Computed values

AlBiSe in P21/m, -2.4% uniaxial strain along [010] | HSE06+D3(BJ) | cell volume per atom: 27.2 Å3/atom
Zr4AlAsN2 in P-6m2 | PET-MAD-S 1.6 (machine-learned potential) | cell volume per atom: 16.2 Å3/atom
WMo in Cmmm | r2SCAN | cell volume per atom: 15.8 Å3/atom
NaBaBi in P4/nmm | vdW-DF3-opt2 | cell volume per atom: 36.5 Å3/atom; vs observed: NaBaBi (P-62m): volume = 36.16 Å³/atom (diffraction)
NbSb in P213 | PBEsol | cell volume per atom: 19.6 Å3/atom
ZnAlAsO in Pca21 | PBEsol0 | cell volume per atom: 16.0 Å3/atom
Nb in R-3m | HSE06 | cell volume per atom: 17.9 Å3/atom; vs observed: Nb (Im-3m): volume = 18.56 Å³/atom (diffraction)
4H-ZnS in P63mc | r2SCAN | cell volume per atom: 19.6 Å3/atom; vs observed: volume = 19.81 Å³/atom (4-layer polytype, diffraction)
Mg3VO4 in Cmmm | HSE06 (remark: not the ground state) | cell volume per atom: 9.5 Å3/atom
MgZrIrIn in F-43m | SCAN | cell volume per atom: 17.6 Å3/atom
Ta3Ru in Immm | HSE06 | cell volume per atom: 16.7 Å3/atom
MgYCu4 in F-43m | PET-OMat-S (machine-learned potential) | cell volume per atom: 15.6 Å3/atom
ZrRh2 in P63/mmc | LDA | cell volume per atom: 15.4 Å3/atom
CaF2 in P42/mnm | AM05 | cell volume per atom: 16.0 Å3/atom; vs observed: CaF2 (Fm-3m): volume = 13.59 Å³/atom (298 K, diffraction)
γ-MoC in P-6m2, -1% biaxial strain in the (0001) plane | HSE06 | cell volume per atom: 10.0 Å3/atom
Y5InN6 in P2/m, +0.8% biaxial strain in the (010) plane | PBEsol | cell volume per atom: 14.2 Å3/atom